First-principles data

[LDA] Heusler LuPd2Sn: atomic volume = 17.7 Å³ per atom; vs observed: volume = 18.34 Å³/atom (diffraction)
[r2SCAN] rhombohedral Al5P3BiSb in R3m: atomic volume = 24.3 Å³ per atom
[r2SCAN] orthorhombic Al6P5As in C222, at 3 GPa: atomic volume = 20.2 Å³ per atom
[PBEsol+U] SrNbNO2 in I4cm: atomic volume = 13.1 Å³ per atom
[optB88-vdW] rhombohedral TaNb2N3 in R32: atomic volume = 11.0 Å³ per atom
[rVV10] triclinic Hf2Sn2Te5S3 in P1: atomic volume = 30.9 Å³ per atom
[HSE06] monoclinic La2AlPtGe2 in Pc: atomic volume = 23.3 Å³ per atom
[GFN1-xTB (tight binding)] tetragonal ordered Ge0.75Si0.25 in P-4m2: atomic volume = 23.7 Å³ per atom
[r2SCAN] orthorhombic SrCaIr4Ge4 in Cmmm: atomic volume = 18.4 Å³ per atom
[PBEsol+D3(BJ)] tetragonal LiZn2GaSe4 in I-42m: atomic volume = 21.9 Å³ per atom
[rVV10] orthorhombic Cu2Si in Immm: atomic volume = 12.6 Å³ per atom
[HSE06+D3(BJ)] triclinic Sn3PtS4Se2Te2 in P1: atomic volume = 23.3 Å³ per atom